Computed values

HfS4V [P-6m2], -0.8% biaxial strain parallel to (0001) by PBE+D3(BJ) → strain normal to the (0001) plane 0.357 %
Rh2P [Pnma] by PET-OMat-S (machine-learned potential) → lowest optical phonon at the zone centre (negative if imaginary) 35.15 cm⁻¹
ordered CdS0.6Se0.4 [R3m], at p = 2 GPa by vdW-DF2 → electron effective mass 0.06 electron masses
AlB3N4 [Imm2] by PBE+D3(BJ) → longest distance from Al to its first shell of neighbours 1.698 Å
spinel CuS4Ti2, -1% biaxial strain parallel to (001) by MACE-MPA-0 (machine-learned potential) → volume 17.9 Å³ per atom; vs experiment: unstrained CuS4Ti2 (Fd-3m): volume = 17.89 Å³/atom (293 K, diffraction)
O6Pb2ScTa [Amm2] by DFT (PBEsol) (remark: without LO-TO splitting) → highest zone-center phonon 742 cm⁻¹; vs experiment: O6Pb2ScTa (Fm-3m): highest zone-centre phonon = 823 cm⁻¹ (single crystal, Raman scattering)
C54-Si2Ti by DFT (PBE) → longest distance from Si to its first shell of neighbours 2.799 Å
NbO5Ta [Pmn21], +1.6% biaxial strain parallel to (001) by PET-MAD-S 1.6 (machine-learned potential) → volume 14.2 Å³ per atom
ordered AgCl0.5I0.5 [Amm2] by DFT-LDA (remark: doubtful: it relaxed to a cell whose proportions differ from the given one's by over 8%) → density of states within about 0.2 eV of the Fermi level 0.012 states/eV per atom
O6Si2Sn [C222], at p = 4 GPa by DFT (PBE) → electron effective mass 0.63 electron masses
Al3AsP2 [P3m1] by PET-OMat-S (machine-learned potential) → bulk modulus 77 GPa
TaWCu6 [P-6m2] by PET-OMat-S (machine-learned potential) → volume 13.2 Å³ per atom